Computed values

compound & space group & case & functional & result & observed \\
\hline
YCuGe & P63mc & - & DFT (LDA) & theoretical VBM–CBM gap 0.00 eV & - \\
ZnHgSeTe & P3m1, #156 & +3% (001) biaxial strain & DFT (r2SCAN) & strain component in the direction normal to (001) -1.917 % & - \\
ZrTaAl & Imma & - & DFT (LDA) & V/N 18.4 Å^3/atom & - \\
Pt$_2$CuIn & Fm$\bar{3}$m, #225 & - & LDA (VWN) & DOS near E$_F$ (about ±0.2 eV) 0.454 states/eV per atom; Fermi-surface average of v$_F$ 7.237 10⁵ m/s & - \\
Heusler HfPd$_2$Al & - & - & PET-OMAD-S (machine-learned potential) & v$_L$ (polycrystal) 4.189 km s⁻¹; transverse sound velocity v$_t$ of the polycrystalline aggregate 1.488 km s⁻¹; θ$_D$ from elastic constants 199.7 K & Debye temperature 177 K (cubic Heusler, calorimetric, heat capacity) \\
HfZr4Se10 & P-3m1 & +2% uniaxial strain along [11-20] & r2SCAN+rVV10 & energy relative to the unstrained structure 3.438 meV/atom; longitudinal stress in uniaxial tension (+) or compression (−) 2.128 GPa & - \\
TbSCl & P4/nmm, #129 & - & DFT (r2SCAN) & max. atomic spin moment m$_s$ 5.952 Bohr magnetons & - \\
Ti$_3$WPd$_2$ & Cmmm, #65 & - & hybrid DFT (HSE06) & theoretical VBM–CBM gap 0.00 eV & - \\
PdAl2 & Fm-3m & - & DFT (LDA) & DOS near E$_F$ (about ±0.2 eV) 0.380 states/eV per atom; Fermi-surface average of v$_F$ 10.61 10⁵ m/s & - \\
Ga5As2Sb3 & R-3m & - & hybrid DFT (HSE06) & theoretical VBM–CBM gap 0.00 eV & - \\
In$_4$Al$_2$As$_3$Sb$_3$ & P3m1, #156 & - & DFT (PBEsol) & bulk modulus K 51 GPa & - \\
BaHSCl & P63mc & - & DFT (PBEsol) & static k value 8.3 & - \\